Computed values

crystal	symmetry	method	result	experiment
DyCr2Ge2	I4/mmm	DFT-r2SCAN	5d-projected electron count per Dy site in the occupied bands 2.2; normalized first moment of the occupied Dy 5d projected density of states about EF -2.49 eV; 3d-projected electron count per Cr site in the occupied bands 5.0; normalized first moment of the occupied Cr 3d projected density of states about EF -2.01 eV; 4s-projected electron count per Ge site in the occupied bands 1.3; normalized first moment of the occupied Ge 4s projected density of states about EF -9.22 eV	-
tetragonal Cu2PdY3	P4/mmm, tetragonal	DFT-r2SCAN	V/N 21.0 Å³/atom	-
orthorhombic NiFe	Pmmn, orthorhombic	DFT-r2SCAN	ε2 at 3 eV excluding the intraband (Drude) term 15; ε2 at 5 eV excluding the intraband (Drude) term 5.6	-
Ti3Pd4	R-3	DFT-r2SCAN	maximum ρλ over the transport axes 23.0 ×10⁻¹⁶ Ω m²	-
orthorhombic Zn3Cs2GeAs4	C222, orthorhombic	r2SCAN+rVV10	closest Ge–As contact distance 2.49 Å; closest Zn–As contact distance 2.54 Å; closest Cs–As contact distance 3.66 Å	-
Hf4Bi2SbAs	P-3m1	DFT-r2SCAN	mean Bader atomic volume of hafnium 16.0 Å^3; mean Bader atomic volume of bismuth 33.9 Å^3; mean Bader atomic volume of antimony 31.7 Å^3; mean Bader atomic volume of arsenic 26.2 Å^3	-
monoclinic NpCoF6	C2/m, monoclinic	DFT-HSE06	calculated smallest valence-to-conduction band separation at the same k-point 3.73 eV	-
orthorhombic Ag3Zr2Sc3	Immm, orthorhombic	DFT-r2SCAN	plasma frequency ωp 3.34 eV; root-mean-square Fermi velocity 3.00 ×10⁵ m/s; electrical resistivity times electron MFP 14.4 ×10⁻¹⁶ Ω m²; smallest intraband plasma frequency 2.91 eV; largest principal value of ωp 3.62 eV; ρ × λ (best axis) 13.2 ×10⁻¹⁶ Ω m²	-
tetragonal Rh3Si	I4/mcm, tetragonal	DFT-r2SCAN	stiffness coefficient c11 353 GPa; stiffness coefficient c12 170 GPa; stiffness coefficient c13 205 GPa; stiffness coefficient c33 419 GPa; stiffness coefficient c44 79.6 GPa; stiffness coefficient c66 107 GPa	-
LaAl3Si2	P6/mmm	DFT-r2SCAN	g(EF) 0.47 per eV per atom	-
Ru2GeSi	P4/mmm	DFT-r2SCAN	calculated E_gap 0.00 eV	RuSi0.5Ge0.5 (alloy, P213): band gap 0.2 eV (electrical transport)
monoclinic pentasodium triphosphate (Na5P3O10)	C2/c, monoclinic	DFT-r2SCAN	stiffness coefficient c44 22.7 GPa; stiffness coefficient c55 22.0 GPa; stiffness coefficient c66 25.7 GPa; stiffness coefficient c15 -8.9 GPa; stiffness coefficient c25 0.1 GPa; stiffness coefficient c35 8.2 GPa	-
tetragonal C12H12BBrCdN8	P4/n, tetragonal	r2SCAN+rVV10	mean Bader atomic volume of cadmium 15.8 Å^3; mean Bader atomic volume of boron 1.4 Å^3; mean Bader atomic volume of carbon 9.9 Å^3; mean Bader atomic volume of nitrogen 13.0 Å^3; mean Bader atomic volume of hydrogen 6.1 Å^3; mean Bader atomic volume of bromine 44.5 Å^3	-
triclinic C17H18N2OS	P-1, triclinic	r2SCAN+rVV10	closest H–N contact distance 1.02 Å; closest C–H contact distance 1.08 Å; closest C–O contact distance 1.23 Å; closest C–N contact distance 1.33 Å; first-neighbor distance r(C–C) 1.38 Å; closest C–S contact distance 1.68 Å	-
rhombohedral PaBiNa2O6	R3, rhombohedral	DFT-r2SCAN	V/N 14.0 Å³/atom	-
orthorhombic AgLaO3	Pbcm, orthorhombic	DFT-r2SCAN	stiffness coefficient c11 146 GPa; stiffness coefficient c12 76.5 GPa; stiffness coefficient c13 81.2 GPa; stiffness coefficient c22 161 GPa; stiffness coefficient c23 77.1 GPa; stiffness coefficient c33 275 GPa	-